DFT-HSE06 run on tetragonal Cd3HgTl4Cl4 in #121, (001) in-plane biaxial strain of +2.4% finished: calculated band gap = 0.00 eV
HSEsol run on CdI2-type hafnium diselenide, [1-100], [11-20] shear strain component = +5.4% finished: calculated band gap = 0.80 eV; vs measured: unstrained HfSe2 (P-3m1): band gap 1.31 eV (20 K, transmittance and thermoreflectance)
HISS run on MgPtCu2 in P4/mmm finished: calculated band gap = 0.00 eV
DFT-HSE06 run on wurtzite cadmium oxide in #186 finished: calculated band gap = 1.10 eV; vs measured: CdO (Fm-3m): optical gap 2.29 eV (polycrystal, direct, Burstein-shifted, electron concentration 0.9 to 1.6e20 cm-3, photocurrent quantum yield spectra)
DFT-r2SCAN run on trigonal LiTlZrF6 in #149, biaxially strained by +3% in the (0001) plane, cell otherwise fixed finished: calculated band gap = 6.06 eV
r2SCAN+D4 run on tetragonal LiCd2AlSe4 in #82, at 4 GPa finished: calculated band gap = 2.47 eV
DFT-HSE06 run on trigonal Pt3Zn2Sb in #164, in the unit cell of Rh3Zn2Sb finished: calculated band gap = 0.00 eV
DFT-HSE06 run on D022 NbAl3 in I4/mmm, -2.4% biaxial strain in the (110) plane, other dimensions held finished: calculated band gap = 0.00 eV; vs measured: unstrained NbAl3 (phase not stated): band gap 0 eV (metallic, no gap)
HISS+SOC run on orthorhombic Zn3STe2 in #44 finished: calculated band gap = 2.28 eV
DFT-HSE06 run on In2Al4P3As3 in P3m1, on the lattice of Ga2Al4P3As3 finished: calculated band gap = 2.03 eV
DFT (LDA) run on monoclinic silica in #5, +1.5% axial strain in the [100] direction finished: calculated band gap = 5.67 eV; vs measured: unstrained SiO2 (phase not stated): band gap 9.0 eV (300 K)
HISS run on orthorhombic CaLaRhPt in #38 finished: calculated band gap = 0.00 eV
GLLB-SC run on PbAs2O6 in P-31m finished: calculated band gap = 3.51 eV
rMS-RPBEl run on rhombohedral Pb2AlTaO6 in #148 finished: calculated band gap = 2.85 eV
HISS run on NaBaAgGeSe4 in I-4, on the lattice of NaBaAgSnSe4 finished: calculated band gap = 2.34 eV
PBEsol+D3 run on tetragonal sodium telluride in #129 finished: calculated band gap = 1.64 eV